formula; space group; case; method; remark; result; measured
A15 NiV₃; -; -; GGA-PBEsol; -; density of states within about 0.4 eV of the Fermi level 1.329 states/eV per atom; -
AgFeY₂; P4/mmm; -; HSE; -; "density of states within about 0.4 eV of the Fermi level 0.471 states/eV per atom; spin polarisation near the Fermi level 9.73 %; largest spin moment on one atom 2.550 μB"; -
NiCuAg₂; Cmmm; superlattice period 1 + 1; EV93; -; density of states within about 0.4 eV of the Fermi level 0.666 states/eV per atom; -
Ni₂ZrSi₂; I4/mmm; -; r²SCAN; -; "lattice constant a 3.753 Å; lattice constant c 9.634 Å; density 6.482 g/cm³; mean distance to the nearest neighbour 2.381 Å; mean distance from Si to its 5 nearest neighbours 2.267 Å"; a = 3.75, c = 9.68 Å (diffraction)
WVO₄; Pmn2₁; superlattice period 2 + 2; vdW-DF-C09; doubtful: it includes the strain energy of another functional's geometry; formation energy -2.24 eV per atom; -
MnCdSe2; P-3m1; 3 + 3 superlattice; TASK; not the ground state; largest spin moment on one atom 4.502 μB; -
Cd₂ScLaCs₂S₆; Amm2; superlattice period 2 + 2; r²SCAN; -; volume 29.2 Å³ per atom; -
CuAl2Ru2; P4/m; 1 + 1 superlattice; SCAN; -; density of states within about 0.4 eV of the Fermi level 0.595 states/eV per atom; -
Mg₂SrBaP₂H₂; P3m1; superlattice period 2 + 2; HSE; -; calculated band gap 2.39 eV; -
VS₂; P3̄m1; -; PBEsol+DMFT; -; calculated band gap 0.00 eV; -
Ga2SeS; P63mc; -; rev-vdW-DF2; -; hole mass (harmonic mean over directions) 0.309 m_e; -
ZrScP₂; R3̄m; -; HSE; -; calculated band gap 0.00 eV; -
Sn₂In₂SrBaH₂; Pc; superlattice period 2 + 2; GGA-PBEsol; -; formation energy -0.47 eV per atom; -
LuY; P6̄m2; superlattice period 1 + 1; optB88-vdW; doubtful: it includes the strain energy of another functional's geometry; formation energy 0.02 eV per atom; -
PdAu4; Immm; -; GGA-PBEsol; -; volume 16.5 Å³ per atom; -
HfPdNiGa; F-43m; -; r²SCAN; -; volume 15.0 Å³ per atom; -
Nb₄ZrHfN₂; P2₁/m; superlattice period 2 + 2; GGA-PBEsol; -; formation energy -0.91 eV per atom; -
NbScO₄; P2₁2₁2; -; HSEsol; -; calculated band gap 4.08 eV; NbScO4 (monoclinic wolframite-type, P2/c): band gap 4.8 eV (powder, UV-vis diffuse reflectance)
CuAgIn2Te4; Pm; 2 + 2 superlattice; GGA-PBEsol; -; formation energy -0.17 eV per atom; -
NiCoPdPt₃Si₃Ge₃; P1; superlattice period 2 + 2; r²SCAN; -; formation energy -0.37 eV per atom; -
Al₃CuPt₄; Pmmm; -; r²SCAN; -; calculated band gap 0.00 eV; -
YLiMg₂; P4/mmm; superlattice period 3 + 3; r²SCAN; -; density of states within about 0.4 eV of the Fermi level 0.692 states/eV per atom; -
AlAgPd₂; P4/mmm; -; HSE; -; volume 15.2 Å³ per atom; -
NbTaSe₂S₂; Pm; superlattice period 2 + 2; PBEsol+DMFT; -; calculated band gap 0.00 eV; -
Rb₂Cd₂SbBi; P4mm; -; GGA-PBEsol; -; volume 34.1 Å³ per atom; -
Ga₄WCrTi₄; P4/m; -; BLYP; -; "density of states within about 0.4 eV of the Fermi level 0.669 states/eV per atom; spin polarisation near the Fermi level -18.13 %; largest spin moment on one atom 2.580 μB"; -
ZrTiSi; P4/nmm; 1 + 1 superlattice; PET-MAD-S 1.6 (machine-learned potential); -; "elastic constant C44 55.48 GPa; highest zone-centre vibration of the computed cell 370.0 cm⁻¹; Poisson's ratio (Hill average) 0.314"; -
MgSiAsP; I2₁2₁2₁; superlattice period 1 + 1; HSE; -; "density 2.991 g/cm³; mean distance to the nearest neighbour 2.355 Å; lattice constant a 5.769 Å; lattice constant b 5.846 Å; lattice constant c 10.42 Å; mean distance from P to its 4 nearest neighbours 2.409 Å"; -
ZnRu₂V; P4/mmm; -; PET-MAD-S 1.6 (machine-learned potential); -; bulk modulus 194 GPa; -
NbS₂H; -; isolated sheet; r2SCAN+D3(BJ); -; electron affinity 4.33 eV; -
rutile WO₂; -; -; r²SCAN; -; volume 11.1 Å³ per atom; WO2 (P21/c): volume 11.09 Å³/atom (diffraction)
Cu₂LuGdSi₂; P3̄m1; superlattice period 1 + 1; SOGGA; -; formation energy -0.71 eV per atom; -